HfTaTiSi6 in P2, No. 3 by r²SCAN -> density of states within about 0.2 eV of the Fermi level 0.261 states/eV per atom
Ta2NbN3 in P-62c by GGA-PBEsol -> bulk modulus 320 GPa
BaSc2Te4 in Cccm, No. 66, with the lattice vectors of BaIn2Te4 by MS-B86bl -> calculated band gap 1.84 eV
In2BiSb3Te2 in P1 by GGA-PBEsol -> density of states within about 0.4 eV of the Fermi level 0.347 states/eV per atom, energy of mixing from InSb2Te and InBi2Te in the P-1 structure -4.759 meV/atom
CaBiO3 in R3, No. 146, at 5 gigapascals by r2SCAN+D3(BJ)-ATM -> lowest optical phonon at the zone centre (negative if imaginary) 108.3 cm⁻¹, mean electronic relative permittivity 4.725, long-wavelength refractive index (mean over directions) 2.174, birefringence (extraordinary less ordinary index) -0.006
Mn2CoZn in P4mm, No. 99, at 5 gigapascals by DFT-LDA -> density of states within about 0.2 eV of the Fermi level 1.015 states/eV per atom, mean Fermi velocity 1.522 10⁵ m/s, spin polarisation near the Fermi level 41.18 %, largest spin moment on one atom 2.859 μB
zinc-blende boron phosphide in F-43m, No. 216 by HSE -> calculated smallest direct gap 4.346 eV; vs measured: BP (F-43m): smallest direct gap = 4.25 eV (film, photo- and electroreflectance)
SnWMoSe6 in Cm, on the lattice of SnWMoS6 by r2SCAN+rVV10 -> lowest optical phonon at the zone centre (negative if imaginary) 48.02 cm⁻¹
K4SeSO6 in P3m1, No. 156 by GGA-PBEsol -> static permittivity 10.9
PtNi2Cu3 in P-6m2, No. 187 by GGA-PBEsol -> volume 11.9 Å³/atom
WRuCu2 in Ama2, No. 40 by GGA-PBEsol (remark: doubtful) -> density of states within about 0.2 eV of the Fermi level 0.660 states/eV per atom
vacancy-ordered double perovskite rubidium hexachlorostannate by r2SCAN+D3(BJ) -> volume 28.2 Å³/atom; vs measured: volume = 28.94 Å³/atom (diffraction)
Hf4CuGa in I422, No. 97 by HSE -> calculated band gap 0.00 eV
CaZrPt2 in P4/mmm, No. 123 by r2SCAN+rVV10 (remark: doubtful: it includes the strain energy of another functional's geometry) -> energy of formation -1.05 eV/atom
In6PSb5 in C222, No. 21, at 1 gigapascals by PET-OMat-S (machine-learned potential) -> volume 33.8 Å³/atom
IrNi2Ge4 in R-3m, No. 166 by BEEF-vdW -> density of states within about 0.2 eV of the Fermi level 0.365 states/eV per atom
AlPdGa in P-6m2 by GGA-PBEsol -> volume 15.2 Å³/atom
Y2Ir2Li in Immm, No. 71 by r²SCAN -> energy of formation -0.72 eV/atom
W2IrPt in Cmmm, No. 65 by rSCAN (remark: doubtful) -> mean Fermi velocity 5.022 10⁵ m/s
Ta2Ge in I4/mmm, No. 139 by HSE -> density of states within about 0.2 eV of the Fermi level 0.294 states/eV per atom, mean Fermi velocity 7.447 10⁵ m/s
NiAs-type barium oxide in P6_3/mmc, No. 194, initial structure: P63/mmc by mBJ -> calculated smallest direct gap 3.873 eV; vs measured: BaO (NaCl type, Fm-3m): smallest direct gap = 3.98 eV (single crystal, 2 K, direct gap at X point)
Sr2Cu3Sn in R-3m, No. 166 by r²SCAN -> density 6.232 g/cm³, mean distance to the nearest neighbour 2.947 Å, lattice constant a 5.767 Å, lattice constant c 13.45 Å, mean distance from the Cu site to its 12 nearest neighbours 3.082 Å
AgAuZnGeTe4 in I-4, No. 82 by PET-MAD-S 1.6 (machine-learned potential) -> bulk modulus 47 GPa
BaLu2O4 in Fd-3m, No. 227 by MS0 -> energy of formation -3.46 eV/atom